Simulation summary

Q: What does HSEsol give for V(In) (q = 0) (next to 1 As and 3 P) in In₂Al₅P₃As₄ (space group P1) (42-atom simulation cell) (remark: doubtful: a hybrid seldom loses a moment, so this one has probably kept a false state from its start)?
A: The theoretical largest energy gap near the Fermi level is 0.733 eV, the theoretical gap between the highest occupied and lowest unoccupied levels is 0.000 eV, the net spin magnetisation per cell is 0.000 Bohr magnetons and the maximum local spin moment is 0.371 Bohr magnetons.

Q: What does r2SCAN meta-GGA give for the (112̄0) MgCd₂Hg₂Te₅ surface (space group R3m) (film thickness 6.9 Å)?
A: The γ_surf is 0.26 J m⁻².

Task: estimate the DFT (PBEsol) result for the (100) Pd₃S surface (space group Cmcm) (film thickness 3.7 Å).
Answer: workfunction 4.44 eV

Q: What does r²SCAN+rVV10 give for the (110) TaV₂Fe₃ surface (space group P4/mmm) (film thickness 9.9 Å)?
A: The γ_surf is 3.23 J m⁻².

Task: estimate the HSE06 hybrid DFT result for As(W) in sanmartinite (zinc tungstate) (1 out of 4) (remark: doubtful: it includes the strain energy of another functional's geometry).
Answer: substitution energy 6.50 eV

Task: estimate the DFT-LDA result for β-nickel diarsenide.
Answer: volume per atom 15.8 A^3/atom
Experimentally, it has a volume of 16.29 Å³/atom (diffraction).

Task: estimate the DFT (PBEsol) result for CaFeSn₃ (space group I4mm).
Answer: DOS within ~0.2 eV of EF 0.740 states/eV per atom, spin polarization near the Fermi level -43.41 %, Hill shear modulus 17.61 GPa, E_Hill 48.28 GPa, stiffness matrix element C11 91.43 GPa and stiffness matrix element C12 41.50 GPa

Task: estimate the DFT-LDA result for BaSrTl₄O₄ (space group P2/m).
Answer: me* 0.26 m_e

Q: What does DFT-LDA give for the (100) TlSe-type InGaTe₂ surface (space group I4/mcm) (film thickness 8.3 Å)?
A: The E_vac − E_VBM is 5.33 eV.

Task: estimate the DFT (PBEsol) result for Mn(Co) (next to 6 Co, 2 Ir and 4 W) in WIrCo₂ (space group Ama2) (1 out of 16).
Answer: DOS within ~0.4 eV of EF 0.795 states/eV per atom, spin polarization near the Fermi level 0.41 % and maximum local spin moment 0.484 Bohr magnetons

Q: What does HISS give for an isolated sheet of In₂SiS₂Se (space group P1̄) (2L)?
A: The E_vac − E_VBM is 5.10 eV.

Q: What does HSE12 give for the (010) In₂AlAs₂Sb surface (space group Cm) (film thickness 4.3 Å)?
A: The electron affinity χ is 3.30 eV.